formula, symmetry, theory, result, observed
Ca2CdAs2, Cmc21, HSE06+D3, net magnetic moment μ 0.00 μB/atom, -
CaHPO₄, "P1, No. 1", r2SCAN, E_f -2.59 eV per atom, CaHPO4 (P-1): formation enthalpy -435 kcal/mol (298 K)
MnLaSi, "P4/nmm, No. 129", PBEsol, highest magnetic moment on any atom 1.75 Bohr magnetons; saturation magnetisation μ_0M_s 0.35 T; absolute DOS spin polarization at EF 71 %; energetic preference for ferromagnetism over the lowest-lying alternative ordering 11 meV per magnetic atom, "ordered moment 3.27 μB (for Mn, at 1.4 K, by neutron diffraction, on a polycrystal), saturation moment per atom 0.08 μB (PbFCl type)"
ZnLa₂Sb₄, "P-4m2, No. 115", r2SCAN+rVV10, calculated band-gap energy 0.00 eV, -
K₂S₃O₆, "Pnma, No. 62", r2SCAN, calculated band-gap energy 4.05 eV, -
tetragonal Mo₅Si₃, "I4/mcm, No. 140", r2SCAN, calculated density 8.23 g cm⁻³; energy above the convex hull of competing phases -28 meV per atom; crystal binding energy relative to isolated atoms 5.67 eV per atom; density of states at the Fermi level 0.50 per eV per atom, density 8.24 g/cm³ (tetragonal)
Zr2TcIr, Fm-3m, r2SCAN, net magnetic moment μ 0.00 μB/atom, -
ThCN, "C2/m, No. 12", HSE06, calculated band-gap energy 2.39 eV, -
Sc₃YO, "P2₁/c, No. 14", r2SCAN, net magnetic moment μ 0.00 μB/atom, -
(010)-oriented α-Mo₃Gd₂O₁₂ surface, -, r2SCAN+U, surface energy 0.48 J/m², -
Ca₂Se₃O₈, "P-1, No. 2", HSE06, calculated Eg (direct) 4.97 eV; calculated band gap including spin-orbit coupling 4.92 eV, -
AlMoB MAB phase, -, PBEsol, E_f -0.48 eV per atom, "formation enthalpy -132 kJ/mol (layered orthorhombic AlMoB, ceramic, 298 K, thermal analysis and calorimetry with literature data for MoB and Al)"